Computed values

| compound | symmetry | functional | volume [Å³/atom] | experiment |
|---|---|---|---|---|
| CdC5N4H5Cl3 | No. 14 | r2SCAN+rVV10 | 13 | volume = 13.74 Å³/atom (298 K, diffraction) |
| Mn2GaO4 | No. 74 | r2SCAN+U | 11 | - |
| PbNi7B16O32 | C2 | r2SCAN+U | 8 | - |
| Ag24InSn7 | No. 44 | r2SCAN | 19 | - |
| Zr2PSe2 | No. 166 | r2SCAN | 23 | - |
| Ni5B2 | C2/c | r2SCAN | 9 | - |
| Ti4N3 | No. 166 | r2SCAN | 11 | - |
| CaGa(HPO4)(PO4)·2H2O | No. 4 | r2SCAN+rVV10 | 11 | - |
| MnNi3Ge2 | No. 194 | r2SCAN+rVV10 | 12 | - |
| BiSb24As7S48 | No. 8 | r2SCAN | 25 | - |
| GdInO3 | Ibca | r2SCAN | 14 | GdInO3 (P63cm): volume = 14.27 Å³/atom (273 K, diffraction) |
| LiNiSnO4 | Imma | r2SCANh | 11 | - |
| TiSnO4 | No. 65 | r2SCAN | 11 | - |
| Ca23PdSn4O32 | No. 65 | r2SCANh | 14 | - |
| Rb3PbF6 | No. 14 | r2SCAN | 21 | - |
| Ca6TiO8 | Fm-3m | PBE0 | 14 | - |
| NaTmTi2O6 | No. 31 | HSE06+D3 | 10 | - |
| Ca2Co2Cl | P63/mmc | r2SCAN | 21 | - |
| pyrochlore Lu2Ru2O7 | - | r2SCAN+U | 12 | - |
| Mg2GeO4 | No. 227 | r2SCAN+rVV10 | 10 | volume = 10.01 Å³/atom (diffraction) |
| Ce2Ni4Ga3 | No. 12 | r2SCAN | 17 | - |
| Hf3Tl | No. 139 | r2SCAN | 22 | - |
| Ag3CdIn | No. 11 | r2SCAN | 19 | - |
| Rb2GeSe3 | No. 12 | r2SCAN+rVV10 | 34 | volume = 33.99 Å³/atom (diffraction) |
| BiGaSe | No. 62 | r2SCAN+rVV10 | 28 | - |
| Cu2Mg28GaAlO32 | No. 65 | r2SCANh | 9 | - |
| MgCd2Te3 | Cc | r2SCANh | 35 | - |
| Zr4GeC2 | No. 63 | r2SCAN+rVV10 | 16 | - |
| La5Ni2Cu5 | No. 63 | r2SCAN | 22 | - |
| CuAlTeS | No. 9 | HSE06 | 23 | - |
| Al2(SeO4)3 | No. 148 | HSE06 | 13 | - |
| Ca2PdO3 | No. 71 | r2SCAN | 13 | - |